NbRh (P4/mmm): theory against experiment

Lattice constant a. Calculations give 2.852 Å with DFT-r2SCAN, 2.863 Å with DFT-PBE and 2.831 Å with DFT-PBEsol. In the lab it is 2.842 Å (diffraction).

Band gap. Calculations give 0.00 eV with LDA (VWN), 0.00 eV with AM05, 0.00 eV with DFT (LDA), 0.00 eV with DFT-HSE06, 0.00 eV with BEEF-vdW, 0.00 eV with rSCAN, 0.00 eV with vdW-DF-cx, 0.00 eV with optB88-vdW, 0.00 eV with MS2, 0.00 eV with revPBE, 0.00 eV with DFT-r2SCAN, 0.00 eV with SCAN+rVV10, 0.00 eV with DFT-PBE and 0.00 eV with DFT-PBEsol. In the lab it is 0 eV (L1_0, a metal, no gap).